First-principles data

Within DFT-r2SCAN, GeSi$_6$C [P3m1] is found to have an a of 3.671 Å, a c of 12.27 Å, a density ρ of 2.937 g cm⁻³ and a nearest-neighbor distance averaged over all atoms of 2.194 Å.
Within DFT-r2SCAN, CoAuIn3 [P3m1] is found to have an a of 4.515 Å, a c of 5.534 Å, a density ρ of 10.21 g cm⁻³, a nearest-neighbor distance averaged over all atoms of 2.701 Å, a smallest first-neighbour distance of indium of 2.648 Å and a d$_{max}$ from In to its first coordination shell of 3.060 Å.
SiGe$_2$S$_6$ [Fdd2] was studied in DFT-PBEsol, where its a equals 11.04 Å, its b-axis length equals 22.06 Å, its c equals 7.958 Å, its density ρ equals 2.507 g cm⁻³ and its nearest-neighbor distance averaged over all atoms equals 2.180 Å.
Pt$_2$Co$_5$NiGe$_4$ [Fmm2] was studied in DFT-PBEsol, where its a equals 7.140 Å, its b-axis length equals 7.147 Å, its c equals 11.97 Å, its density ρ equals 11.24 g cm⁻³ and its nearest-neighbor distance averaged over all atoms equals 2.349 Å.
A15 Nb$_3$Si was studied in DFT-r2SCAN, where its a equals 5.098 Å, its density ρ equals 7.689 g cm⁻³, its nearest-neighbor distance averaged over all atoms equals 2.624 Å and its average distance between Nb and its 14 nearest neighbours equals 2.963 Å. When it is measured, a = 5.091 Å (X-ray diffraction). When Nb3Si (Ti3P type, P42/n) is measured, the density is 7.52 g/cm³ (from lattice parameters).
Within DFT-r2SCAN, TiRhCu [C2/c] (+3% biaxial strain in the (010) plane) is found to have an a of 4.865 Å, a b-axis length of 7.705 Å, a c of 4.929 Å, a density ρ of 8.265 g cm⁻³, a nearest-neighbor distance averaged over all atoms of 2.539 Å and a smallest first-neighbour distance of rhodium of 2.526 Å.
Within DFT-r2SCAN, Al$_5$P$_2$AsN$_2$ [I$\bar{4}$m2] is found to have an a of 3.630 Å, a c of 24.38 Å, a density ρ of 3.099 g cm⁻³, a nearest-neighbor distance averaged over all atoms of 2.161 Å, a smallest first-neighbour distance of aluminum of 1.973 Å and a d$_{max}$ from Al to its first coordination shell of 2.378 Å.
Within DFT-r2SCAN, ZnCdO2 [P4/mmm] (+1.2% uniaxial strain along [001]) is found to have an a of 3.188 Å, a c of 4.569 Å, a density ρ of 7.501 g cm⁻³, a nearest-neighbor distance averaged over all atoms of 2.254 Å, a smallest first-neighbour distance of zinc of 2.254 Å and a d$_{max}$ from Zn to its first coordination shell of 2.285 Å.
ordered In$_{0.25}$Al$_{0.75}$P$_{0.5}$Sb$_{0.25}$As$_{0.25}$ [Amm2] (at 1.5 GPa) was studied in DFT-r2SCAN, where its a equals 4.054 Å, its b-axis length equals 8.194 Å, its c equals 11.52 Å, its density ρ equals 3.945 g cm⁻³, its nearest-neighbor distance averaged over all atoms equals 2.453 Å and its smallest first-neighbour distance of indium equals 2.519 Å.
LuWO4 [P2/c] (at 20 GPa) was studied in DFT-r2SCAN, where its a equals 4.930 Å, its b-axis length equals 5.231 Å, its c equals 5.029 Å, its density ρ equals 10.94 g cm⁻³, its nearest-neighbor distance averaged over all atoms equals 1.924 Å and its smallest first-neighbour distance of oxygen equals 1.824 Å.
Within DFT-r2SCAN, Ca$_2$AsCl [P4/mmm] is found to have an a of 4.226 Å, a c of 5.752 Å, a density ρ of 3.079 g cm⁻³ and a nearest-neighbor distance averaged over all atoms of 2.876 Å.
Al$_6$P$_5$As [C222] was studied in DFT-r2SCAN, where its a equals 5.506 Å, its b-axis length equals 16.51 Å, its c equals 5.506 Å, its density ρ equals 2.599 g cm⁻³, its nearest-neighbor distance averaged over all atoms equals 2.377 Å and its smallest first-neighbour distance of aluminum equals 2.371 Å.
HfNb$_2$O$_7$ [Pa$\bar{3}$] (at 2 GPa) was studied in DFT-r2SCAN, where its a equals 9.052 Å, its density ρ equals 4.266 g cm⁻³, its nearest-neighbor distance averaged over all atoms equals 1.849 Å, its smallest first-neighbour distance of hafnium equals 2.054 Å, its d$_{max}$ from Hf to its first coordination shell equals 2.054 Å and its relative volume variation equals -4.612 %.
Within DFT-r2SCAN, V$_4$CrFe [P4/mmm] is found to have an a of 2.888 Å, a c of 8.807 Å, a density ρ of 7.046 g cm⁻³, a nearest-neighbor distance averaged over all atoms of 2.491 Å, a smallest first-neighbour distance of iron of 2.489 Å and a d$_{max}$ from Fe to its first coordination shell of 2.489 Å.
Within DFT-r2SCAN, KLi2BN2 [I4/mmm] is found to have an a of 3.913 Å, a c of 9.108 Å, a density ρ of 2.186 g cm⁻³ and a nearest-neighbor distance averaged over all atoms of 1.854 Å.
SnCo3Ge2 [P6/mmm] was studied in DFT-r2SCAN, where its a equals 5.121 Å, its c equals 3.780 Å, its density ρ equals 8.527 g cm⁻³ and its nearest-neighbor distance averaged over all atoms equals 2.426 Å.